DFT results

compound, space group, case, theory, remark, result, experiment
hexagonal pentatantalum trisilicide, -, -, r2SCAN, -, a-axis length 7.497 Å; lattice parameter c 5.242 Å, "a = 7.47, c = 5.23 Å (D8_8)"
Sn2CoMn, No. 225, -, PBEsol, not the ground state, a-axis length 6.310 Å; density 9.288 g/cm³; average nearest-neighbor distance ⟨d_NN⟩ 2.732 Å; shortest interatomic contact 2.732 Å, -
Al6C3SeS2, -, "film, in (10-10) orientation,, film thickness ca. 10 Å, Miller–Bravais indices {11-20} in the underlying hexagonal lattice", PBEsol, -, a-axis length 5.987 Å; b lattice parameter 6.114 Å; average nearest-neighbor distance ⟨d_NN⟩ 2.013 Å; thickness d from the bottommost to the topmost atom 9.195 Å, -
Ga4Al3As7, Cm, -, PBEsol, -, a-axis length 6.967 Å; b lattice parameter 4.024 Å; lattice parameter c 23.09 Å, -
Ru2Th, No. 141, "Ba-for-Th substitution, 25% Ba doping, +1% biaxial strain in the (001) plane", PBEsol, -, a-axis length 5.406 Å; lattice parameter c 7.541 Å; mean distance between the dopant and its 16 nearest neighbours 3.226 Å; atomic volume change ΔΩ/Ω_0 1.470 %, -
Ti2SiGe, P2/m, -, PBE, -, a-axis length 2.875 Å; b lattice parameter 3.791 Å; lattice parameter c 5.759 Å, -
ErCu2Y, No. 225, "Li-for-Cu substitution, 1 out of 16", PBEsol, -, a-axis length 6.849 Å; mean distance between the dopant and its 8 nearest neighbours 3.036 Å; atomic volume change ΔΩ/Ω_0 1.068 %, -
umangite (Cu3Se2), -, -, PBEsol, -, a-axis length 6.241 Å; lattice parameter c 4.329 Å; density 6.866 g/cm³; average nearest-neighbor distance ⟨d_NN⟩ 2.419 Å; shortest interatomic contact 2.398 Å, "a = 6.406, c = 4.279 Å (diffraction), density 6.604 g/cm³ (umangite, tetragonal, 298 K, natural mineral)"
chalcopyrite magnesium silicon nitride, -, -, PBEsol, -, a-axis length 4.616 Å; lattice parameter c 8.012 Å, -
ordered WGe0.5Si1.5, No. 8, -, r2SCAN, -, a-axis length 8.533 Å; b lattice parameter 3.241 Å; lattice parameter c 6.487 Å; conventional unit-cell parameter β 112.3 degrees, -
rock-salt PbSe, Fm-3m, -, PBE, -, a-axis length 6.208 Å, a = 6.123 Å (rocksalt)
zinc blende aluminum phosphide, -, "As-for-P substitution, 1 out of 27", PBE, -, a-axis length 5.521 Å; mean distance between the dopant and its 4 nearest neighbours 2.450 Å; atomic volume change ΔΩ/Ω_0 0.436 %, -